First-principles data

LDA+U predicts that tetragonal ordered Hf₀.₅Ti₀.₅O₂ (I4̄m2) (1 + 1 superlattice) has a mean atomic volume of 12 Å³/atom. DFT-LDA predicts that trigonal CHfNNb (P3m1) has a mean atomic volume of 11 Å³/atom. DFT (PBEsol) predicts that In3GaAs2P2 (Pm) (2 + 2 superlattice) has a mean atomic volume of 25 Å³/atom. DFT (PBEsol) predicts that In2GaAs2Sb (P3m1) has a mean atomic volume of 28 Å³/atom. PET-MAD-S 1.6 (machine-learned potential) gives monoclinic Ba₂BrClF₂ (P2₁/m) (2 + 2 superlattice) a mean atomic volume of 24 Å³/atom. DFT (PBE) gives tetragonal ordered Ba₀.₅Sr₀.₅WO₃ (P4/mmm) a mean atomic volume of 13 Å³/atom. DFT (PBE) gives TaAsP (P2/m) (1 + 1 superlattice) a mean atomic volume of 17 Å³/atom. Measurements on AgAl (R-3m) find a volume of 17.18 Å³/atom (diffraction). EAM (force field) gives tetragonal AgAl (P4/mmm) (1 + 1 superlattice) a mean atomic volume of 17 Å³/atom.